Computed values

tetragonal NaIrP in P4/nmm, #129 | r²SCAN | volume: 17.7 Å^3/atom
orthorhombic yttrium nickelate in Pnma, #62 | r2SCAN+rVV10 | volume: 10.4 Å^3/atom
rhombohedral Sr2MnUO6 in R-3, #148 | r2SCAN+U | volume: 14.3 Å^3/atom
monoclinic BiCuF6 in C2/m, #12 | r²SCAN | volume: 13.0 Å^3/atom
β-Cu2HgI4 in I-42m | PBE | volume: 34.9 Å^3/atom; vs experimental value: volume 32.45 Å³/atom (diffraction)
delafossite palladium cobalt oxide | PBE | volume: 10.5 Å^3/atom
rhombohedral AcBiFe2O6 in R3, #146 | r2SCAN+rVV10 | volume: 12.4 Å^3/atom
monoclinic RbBe2F5 in C2, #5 | r²SCAN | volume: 14.0 Å^3/atom; vs experimental value: RbBe2F5 (P1): volume 14.31 Å³/atom (diffraction)
Cs2SnI3Cl3 in R3m | r²SCAN | volume: 40.7 Å^3/atom
monoclinic RbHg5Cl11 in C2/m, #12 | r2SCAN+D3 | volume: 27.5 Å^3/atom
rhombohedral La3ScSe6 in R-3c, #167 | r2SCAN+rVV10 | volume: 26.2 Å^3/atom
rhombohedral CaGa2As2 in R-3m, #166 | r2SCAN+rVV10 | volume: 22.6 Å^3/atom
orthorhombic lutetium sesquioxide in Pnma, #62 | HSE06 | volume: 13.2 Å^3/atom; vs experimental value: Lu2O3 (I213): volume 13.94 Å³/atom (diffraction)
monoclinic Cs3YBr6 in P2_1/c, #14 | r2SCAN+rVV10 | volume: 42.1 Å^3/atom
tetragonal LaPdAuInSn in P4/nmm, #129 | PBE | volume: 24.0 Å^3/atom
tetragonal EuYbAs in I4/mmm, #139 | r²SCAN | volume: 27.2 Å^3/atom
orthorhombic Li2Au2Si in Fdd2, #43 | r²SCAN | volume: 18.8 Å^3/atom
Ba3ZnS4 in P21/m | r²SCAN | volume: 28.5 Å^3/atom
CsClO3 in R3m | r²SCAN | volume: 19.6 Å^3/atom; vs experimental value: volume 19.67 Å³/atom (298 K, diffraction)
SrCaMo2O6 in P21/m | r2SCAN+U | volume: 12.5 Å^3/atom
TlYI4 in P4/mmm | r²SCAN | volume: 41.8 Å^3/atom
ThCo3Cu2 in Amm2 | r²SCAN | volume: 14.6 Å^3/atom
Ba2Pb(BO3)2 in C2/m | r²SCAN | volume: 14.9 Å^3/atom
trigonal Mg3O(OH)4 in P-3m1, #164 | vdW-DF-cx | volume: 8.4 Å^3/atom